First-principles data

[DFT-r2SCAN] orthorhombic Sc5As2Se2 in Cmce, orthorhombic: mean atomic volume = 19.7 Å³/atom
[r2SCAN+rVV10] orthorhombic AgTe5 in Cmcm, orthorhombic: mean atomic volume = 29.4 Å³/atom
[DFT-r2SCAN] tetragonal BaAuSn3 in I4mm, tetragonal: mean atomic volume = 28.6 Å³/atom [expt.: volume 27.75 Å³/atom (293 K, diffraction)]
[r2SCANh] monoclinic Ag8Ge3SiSe4S8 in Cm, monoclinic: mean atomic volume = 23.3 Å³/atom
[r2SCAN+rVV10] MnP-type ZrTe in Pnma: mean atomic volume = 24.5 Å³/atom [expt.: volume 24.20 Å³/atom (293 K, diffraction)]
[r2SCAN+U] tetragonal Li2GeVO5 in P4/nmm, tetragonal: mean atomic volume = 10.6 Å³/atom
[DFT-r2SCAN] monoclinic NaOCN in Cm, monoclinic, non-spin-polarized: mean atomic volume = 13.7 Å³/atom
[r2SCAN+rVV10] trigonal Mo32SeS63 in P3m1, trigonal: mean atomic volume = 18.1 Å³/atom
[DFT-r2SCAN] Ca3Ir2Ga2 in Pbcm: mean atomic volume = 22.0 Å³/atom
[DFT-r2SCAN] BaCa2MgSi2O8 in P-3: mean atomic volume = 12.4 Å³/atom [expt.: volume 12.38 Å³/atom (diffraction)]
[r2SCAN+rVV10] rhombohedral Sc4TiN5 in R-3m, rhombohedral: mean atomic volume = 10.8 Å³/atom
[DFT-PBEsol] orthorhombic SrAg2 in Imma, orthorhombic: mean atomic volume = 24.5 Å³/atom [expt.: volume 25.57 Å³/atom (diffraction)]